Simulation summary

rock-salt zirconium(IV) carbide (pH: 1) was studied in a Pourbaix diagram (r2SCAN, with tabulated energies of ions and oxides), where its thermodynamic driving force for aqueous decomposition at pH 1 and a potential of 0.3 V equals 2.86 eV atom⁻¹, its mole fraction of constituent elements other than O and H leached or evolved as gas at 0.3 V, pH 1 equals 50 % and its V(O-containing solid products)/V(parent) at pH 1, E = 0.3 V equals 1.4.